DFT results

At the r2SCAN meta-GGA level, Ga15RhON15 [Cm] shows a formation energy of -0.59 eV per atom.
At the DFT (PBEsol) level, TaNb$_2$Au [P4/nmm, tetragonal] shows a net magnetic moment of 0.00 μB per atom.
At the SCAN level, Ag$_2$Rh$_2$O$_7$ [Fd$\bar{3}$m, cubic] shows a density of 7.11 g/cm³ and a states at Fermi level of 0.46 per eV per atom.
According to r2SCAN meta-GGA, the (111) surface of MoNi20Zn2B6 [Fm-3m] (remark: on (111), next to Ni) has a barrier to splitting gaseous H2O in r2SCAN of 0.06 eV, a barrier to splitting adsorbed H2O in r2SCAN of 0.80 eV, a transition-state energy for splitting H2O in r2SCAN of 0.06 eV and an energy of H2O's fragments side by side in r2SCAN of -1.00 eV.
According to r2SCAN meta-GGA, NbGaAl$_2$ [I$\bar{4}$m2, tetragonal] has a density of 5.76 g/cm³, an energy above competing phases of 22 meV/atom, a cohesive energy of 4.55 eV/atom and a states at Fermi level of 0.14 per eV per atom.
At the r2SCAN meta-GGA level, $\mathrm{He_{i}}$ in rock-salt zirconium mononitride [Fm$\bar{3}$m, cubic] shows a binding energy of one added He atom of -3.74 eV, a volume that one added He atom takes up of 5.4 Å³ and a change of the cell's net moment with one He atom added of 0.00 μB.
According to r2SCAN meta-GGA, Tm$_6$AgTe$_2$ [P$\bar{6}$2m, hexagonal] has a density of 9.71 g/cm³, an energy above competing phases of 45 meV/atom and a states at Fermi level of 0.89 per eV per atom.
According to r2SCAN+rVV10, Ti2CBi [R-3m] has a formation energy of -0.62 eV per atom.
At the r2SCAN meta-GGA level, the (101) surface of K3RhHfSb3F24 [Pmm2] shows a surface energy of 0.19 J/m².
At the r2SCAN meta-GGA level, the (101) surface of LiCuBeSnS4 [I-4] (remark: may be polar) shows a surface energy of 0.57 J/m².
At the r2SCANh level, Cu15ZnB16PSe31 [P1, #1] shows a volume of 16.9 Å³ per atom.
According to r2SCAN meta-GGA, Ti$_2$Nb$_2$Al$_4$Si$_2$C$_9$ [P$\bar{3}$m1, trigonal] has a density of 4.46 g/cm³, an energy above competing phases of 71 meV/atom, a cohesive energy of 6.45 eV/atom and a states at Fermi level of 0.19 per eV per atom.
At the r2SCAN meta-GGA level, Ni$_3$Ga$_3$Al(101) [I4$_1$/acd, tetragonal] shows an adsorption energy of whole H2 in r2SCAN of -0.34 eV.
According to r2SCAN meta-GGA, the (100) face of CrNbO$_4$ (chromium niobate) [I4$_1$md, tetragonal] has an adsorption energy of whole H2 in r2SCAN of -0.33 eV.
According to r2SCAN+rVV10, SrBi$_2$O$_4$ [C2/m, monoclinic] has a formation energy of -1.90 eV per atom.
According to G0W0 from r2SCAN, Bi$_8$Al$_2$CrSi$_9$O$_{36}$ [Pm, monoclinic] (gap: G0W0) (remark: may be a smaller cell's indirect gap) has a computed least direct gap by G0W0, before the exciton of 3.88 eV.
According to r2SCAN+rVV10, TaSe$_2$ (tantalum diselenide) [P$\bar{6}$m2, hexagonal] (remark: the magnetic order is undecided) has a net magnetic moment of 0.26 μB per atom.
At the r2SCAN meta-GGA level, Au3GaAl8 [Pm-3m] shows a formation energy of -0.37 eV per atom.
At the r2SCAN+rVV10 level, Sr3Po2Br2 [R-3m] shows a net magnetic moment of 0.00 μB per atom.
At the r2SCAN+U+rVV10 level, La$_3$MoO$_6$ [R$\bar{3}$, rhombohedral] shows a volume of 16.3 Å³ per atom.
According to r2SCAN+rVV10, Ti2Pt2PbSn [P-4m2] has a formation energy of -0.77 eV per atom.
According to HSEsol, Ba$_{14}$Ag$_{13}$ZnSiSb$_{13}$ [P$\bar{6}$, hexagonal] has a formation energy of -0.88 eV per atom.
At the r2SCANh level, Ag15GaAl16Te8S24 [P1] shows a computed band gap of 2.22 eV.
At the r2SCAN+rVV10 level, the (100) surface of Ag2HgSnTe2Se2 [C2] shows an ionization potential of 5.12 eV.
According to the RPA on formation and cohesion (on r2SCAN's orbitals), MgHfAs$_2$ [R$\bar{3}$m, rhombohedral] has a cohesive energy by the RPA of 4.19 eV per atom.
According to r2SCAN meta-GGA, InTiSbO$_6$ [P312, trigonal] has a net magnetic moment of 0.00 μB per atom.
According to r2SCAN+rVV10, Ba5Sb2O2 [P4/mmm] has a volume of 33.1 Å³ per atom.
At the r2SCAN meta-GGA level, In2Ti4N3 [P-3m1] shows a density of 6.53 g/cm³, an energy above competing phases of 55 meV/atom, a cohesive energy of 5.56 eV/atom and a states at Fermi level of 0.45 per eV per atom.
According to r2SCAN meta-GGA, Ba$_3$Ir$_2$O$_9$ [P$\bar{3}$m1, trigonal] has a largest atomic moment of 0.95 μB, a magnetisation of 0.00 T and a lead of parallel spins over the best other order of -139 meV per magnetic atom.
At the r2SCAN meta-GGA level, InS (indium monosulfide) [Pnnm, orthorhombic] shows a volume of 25.0 Å³ per atom. Measurements on it find a volume of 23.29 Å³/atom (diffraction).
At the r2SCAN meta-GGA level, Ti$_2$V$_{10}$W$_3$Ag$_5$ [P4/nmm, tetragonal] shows a volume of 15.1 Å³ per atom.
According to r2SCAN meta-GGA, NaIrO3 [Cmcm] has a density of 7.83 g/cm³, an energy above competing phases of -8 meV/atom, a cohesive energy of 4.53 eV/atom and a states at Fermi level of 0.39 per eV per atom.